{"formula": "SnIn2GeP4", "sg": "Fmm2", "case": "-3% biaxial strain in the (001) plane", "xc": "PBEsol", "volume [Å³ per atom]": 23.3}
{"formula": "BiTaS4", "sg": "C2/m", "xc": "rev-vdW-DF2", "volume [Å³ per atom]": 23.3}
{"formula": "MnAl₂Ge", "sg": "Cmcm", "case": "antiferromagnetic order between adjacent (100) planes", "xc": "LDA", "volume [Å³ per atom]": 14.1}
{"formula": "Mg₂HfTiIr₂Zn₂", "sg": "P4̄m2", "xc": "r2SCAN", "volume [Å³ per atom]": 15.8}
{"formula": "AgSbS₁₆F₆", "sg": "C2/c", "case": "P = 2 GPa", "xc": "PET-OMAD-S+D3(BJ) (machine-learned potential)", "volume [Å³ per atom]": 18.0, "experiment": "AgSbS16F6 (C2/c) at ambient pressure: volume 21.92 Å³/atom (diffraction)"}
{"formula": "HfTi₂S₄Se₂", "sg": "P3̄m1", "xc": "rev-vdW-DF2", "volume [Å³ per atom]": 20.8}
{"formula": "Si₂HCl₅", "sg": "P2₁/c", "xc": "HSE06+D3(BJ)", "volume [Å³ per atom]": 26.0}
{"formula": "Ba₄N₄ClF", "sg": "C2", "xc": "r2SCAN", "volume [Å³ per atom]": 22.1}
{"formula": "double perovskite Ca₂LaNbO₆", "xc": "PBEsol", "volume [Å³ per atom]": 13.7}
{"formula": "Mn2Ga2Si", "sg": "P-3m1", "case": "-1% biaxial strain in the (0001) plane", "xc": "PET-OMat-S (machine-learned potential)", "volume [Å³ per atom]": 14.2}
{"formula": "CS₁₄", "sg": "R3̄m", "xc": "LDA", "volume [Å³ per atom]": 21.2, "experiment": "volume 25.30 Å³/atom (diffraction)"}
{"formula": "CdHg₂Zn₂Se₅", "sg": "R3m", "case": "ordered, space group R3m, 12% unlike pairs", "xc": "Stillinger-Weber (force field)", "volume [Å³ per atom]": 25.7}
{"formula": "ScCu₇O₁₂", "sg": "Im3̄", "xc": "r2SCAN", "volume [Å³ per atom]": 9.3}
{"formula": "Al₂Se₅", "sg": "C2/m", "xc": "rVV10", "volume [Å³ per atom]": 25.8}
{"formula": "LaYAl₂O₆", "sg": "Imm2", "case": "uniaxial strain ε = -1.6% along [100]", "xc": "PBEsol", "volume [Å³ per atom]": 10.4}
{"formula": "RhCo₂Ni", "sg": "Pmm2", "case": "biaxially strained by -0.75% in the (001) plane", "xc": "PBEsol", "volume [Å³ per atom]": 11.3}